Computed values

At the DFT (PBEsol) level, a neutral Fe vacancy (site 1 of 6) in CoFe$_{14}$Si (Cmmm) (32-atom simulation cell) shows a DOS within ~0.4 eV of E$_F$ of 0.980 states/eV per atom, a spin polarization ratio near the Fermi energy of 3.10 %, a net μ$_{spin}$ per cell of 61.18 Bohr magnetons and a max. atomic spin moment m$_s$ of 2.416 Bohr magnetons.

At the DFT (r2SCAN) level, a Zn-on-Al substitution (site 2 of 3) in ordered In$_{0.5}$Al$_{2.5}$N$_2$As (R3) (1/10 substitution) shows a ΔE$_{sub}$ of 2.60 eV.

At the SOGGA11 level, M-type yttrium tantalate shows an atomic volume of 12.7 Å³ per atom. In experiments on YTaO4 (P2/c), the volume is 12.21 Å³/atom (diffraction).

According to DFT (r2SCAN), ordered AgTlS$_{1.5}$Se$_{0.5}$ (P1) has an a-axis length of 5.946 angstrom, a lattice parameter b of 6.031 angstrom, a lattice constant c of 7.258 angstrom, a theoretical density of 6.264 g/cm3, an average distance from each atom to its closest neighbor of 2.555 angstrom and a mean separation ⟨d⟩ between selenium and its 4 closest neighbors of 2.673 angstrom.

According to DFT (PBEsol), InTl$_2$N$_3$O$_6$ (C2) has a bulk modulus K of 24 GPa.

According to DFT (PBEsol), a Mo-on-Rh substitution (12-fold site) in Al$_5$Rh$_2$ (P6$_3$/mmc) (1/8 substitution) has a DOS within ~0.4 eV of E$_F$ of 0.323 states/eV per atom.

At the optB88-vdW level, a Ge-on-Si substitution (6-fold site) in Au$_6$BaSi$_8$ (R$\bar{3}$) (1/16 substitution) (remark: doubtful: it includes the strain energy of another functional's geometry) shows a ΔE$_{sub}$ of 0.12 eV.

According to hybrid DFT (HSE06), barium magnesium disilicate (P$\bar{4}$2$_1$m) has an atomic volume of 15.2 Å³ per atom.